We ran r2SCAN+D4 on SCl4 in P2/c and found that its ρ_calc is 2.11 g/cm3 and its ΔE vs. competing phases is 89 meV/atom. When CaBeC in Pnma is calculated with diffusion Monte Carlo on cohesion (with LDA's fixed nodes, against r2SCAN), the DMC correction to the cohesive energy is -0.36 eV atom⁻¹. We ran r2SCAN on Tl2CdSnS4 in I-42m and found that its enthalpy of formation is -0.58 eV atom⁻¹. When CsNbI6 in C2/c (gap: HSE06, wavelength: 589, thickness: 500) is calculated with r2SCAN+rVV10 with independent particles and HSE06's gap, at long wavelengths, the static refractive index in the independent-particle approximation is 2.86 and the long-wavelength birefringence in the independent-particle approximation is 0.242. We ran r2SCAN+U on Zn2FeTaO6 in R3 and found that its net magnetic moment μ is 0.00 μ_B/atom. We ran PBEsol on Mg2FeH6 in Fm-3m and found that its net magnetic moment μ is 0.00 μ_B/atom. When RbTbCdTe3 in Cmcm is calculated with r2SCAN, the ρ_calc is 5.60 g/cm3 and the ΔE vs. competing phases is 6 meV/atom. When Li6MgSi2 in P3m1 is calculated with PBE, the enthalpy of formation is -0.25 eV atom⁻¹. We ran r2SCAN+rVV10 on Mn2CuGa in F-43m and found that its net magnetic moment μ is 0.07 μ_B/atom. We ran r2SCAN+U+rVV10 on CrWCl6 in P2/m and found that its net magnetic moment μ is 0.00 μ_B/atom. We ran r2SCAN on Fe2GaSi in Fm-3m (remark: the magnetic order is undecided) and found that its highest magnetic moment on any atom is 0.84 Bohr magnetons, its volume magnetization μ0M is 0.00 T, its magnitude of the spin polarisation P at the Fermi energy is 0.0 % and its lowest energy among non-FM spin configurations, referenced to FM is -3.7 meV per magnetic atom. We ran r2SCAN+U on K5V10O4F17 in Cmm2 and found that its highest magnetic moment on any atom is 2.25 Bohr magnetons, its volume magnetization μ0M is 0.00 T and its lowest energy among non-FM spin configurations, referenced to FM is -146 meV per magnetic atom. We ran r2SCAN+rVV10 on PbB2O3F2 in Iba2 and found that its K0 is 84 GPa. We ran r2SCAN+rVV10 on Cs3CdTl5 in Cmcm and found that its enthalpy of formation is -0.16 eV atom⁻¹. When SbAsF8 in P1 is calculated with r2SCAN+D4, the enthalpy of formation is -2.37 eV atom⁻¹. When B-Ta2O5 is calculated with GW (G0W0 from r2SCAN), the calculated E_gap is 5.00 eV. When Ta2O5 (Amm2) is measured, the band gap is 4.0 eV (powder, diffuse reflectance). When HfFeIr2 in Fm-3m is calculated with r2SCAN, the highest magnetic moment on any atom is 3.43 Bohr magnetons, the volume magnetization μ0M is 0.85 T, the magnitude of the spin polarisation P at the Fermi energy is 23 % and the lowest energy among non-FM spin configurations, referenced to FM is 31 meV per magnetic atom. When Mg(BH4)2 in P42nm is calculated with r2SCAN, the ρ_calc is 0.95 g/cm3, the ΔE vs. competing phases is 31 meV/atom and the energy of cohesion is 3.20 eV atom⁻¹. When it is measured, the density is 0.987 g/cm³ (δ). We ran r2SCAN on Rh2IrO6 in P42/mnm and found that its ρ_calc is 8.72 g/cm3, its ΔE vs. competing phases is -7 meV/atom, its energy of cohesion is 4.87 eV atom⁻¹ and its total DOS at the Fermi energy is 0.45 per eV per atom. We ran r2SCAN on MnZnSb in P21/m and found that its net magnetic moment μ is 0.00 μ_B/atom. When Hf4ZnC2N in R-3m is calculated with r2SCAN, the enthalpy of formation is -1.11 eV atom⁻¹. When Ru5IrSi4 in P4/mmm (nonmagnetic calculation) is calculated with PBE, the enthalpy of formation is -0.47 eV atom⁻¹. We ran HSE06 on Mg4TiGe3O12 in P1 and found that its net magnetic moment μ is 0.00 μ_B/atom. We ran r2SCAN on scheelite-type YVO4 in I41/a and found that its K0 is 155 GPa. Measurements on it find a bulk modulus of 138 GPa (powder, high-pressure XRD). When TaVW2B6 in I41md is calculated with r2SCAN, the shear modulus is 225 GPa and the Young's modulus E is 551 GPa. We ran r2SCAN+rVV10 on AlAsO3 in P6322 and found that its ρ_calc is 4.04 g/cm3, its ΔE vs. competing phases is 0 meV/atom and its energy of cohesion is 5.41 eV atom⁻¹. When Sb2C6AsF9 in Pm is calculated with r2SCAN+rVV10, the cell volume per atom is 13.8 Å³/atom. We ran r2SCAN+rVV10 on Mn3SeS2 in P-62m and found that its enthalpy of formation is -1.04 eV atom⁻¹. We ran r2SCAN on Nb2NiBe3 in P63/mmc and found that its ρ_calc is 6.39 g/cm3, its energy of cohesion is 5.09 eV atom⁻¹ and its total DOS at the Fermi energy is 0.562 per eV per atom. We ran PBE on rhombohedral double perovskite Ba2BiSbO6 and found that its enthalpy of formation is -2.01 eV atom⁻¹. We ran r2SCAN on Pd3H2 in P-3m1 and found that its cell volume per atom is 9.9 Å³/atom. We ran r2SCAN on Be2SiO4 in I-42d and found that its ρ_calc is 3.22 g/cm3, its ΔE vs. competing phases is 75 meV/atom and its energy of cohesion is 6.31 eV atom⁻¹. When Be2SiO4 (R-3) is measured, the density is 2.985 g/cm³.